* RaPoO3 (space group Pm-3m): r²SCAN+rVV10 formation energy from the elements -1.98 eV per atom
* potassium bromide (KBr₃) (space group Pbca): DD-r²SCANH with spin-orbit coupling calculated E_gap 4.27 eV
* zirconium ruthenium antimonide (Zr₆RuSb₂) (space group P6̄2m): phonons alone in PBEsol, at 300 K electron MFP at 300 K 1.9 nm
* RhSbS (space group P2₁3): r2SCAN atomic volume 18.6 A^3/atom
* GeSb3Te5I (space group R3m): r²SCAN+D4 calculated Kane energy EP of the lowest direct interband transition 1.06 eV, calculated optical absorption edge minus bandgap 0.09 eV
* PbNb2CCl2 (space group P-3m1): r²SCAN+rVV10 calculated density 6.67 g/cc, E_coh per atom 5.50 eV per atom, total density of states (TDOS) at EF 0.457 per eV per atom
* YAg intermetallic (space group Cmcm): r²SCAN+rVV10 atomic volume 24.3 A^3/atom [lab value: YAg (Pm-3m): volume 23.70 Å³/atom (diffraction)]
* lead beryllium fluoride (PbBeF₄) (space group I4̄): r²SCAN+rVV10 calculated E_gap 5.94 eV
* double perovskite Ba₂LuIrO₆: r2SCAN maximum magnetic moment on an individual atom 0.84 μ_B, net magnetization 0.16 T, Fermi-level spin polarization magnitude 100 %, energy by which FM order is favored over the best competing order 48 meV per magnetic atom
* LiPS₂ (space group C2/c): HSE06+D3 atomic volume 18.9 A^3/atom
* barium nickel iridium iodide (Ba₂NiIrI) (space group P6̄m2): r²SCAN+rVV10 net magnetization 0.00 Bohr magnetons per atom
* radium zirconium sulfide (RaZrS₃) (space group Pm3̄m): r²SCAN+rVV10 static dielectric constant 112.7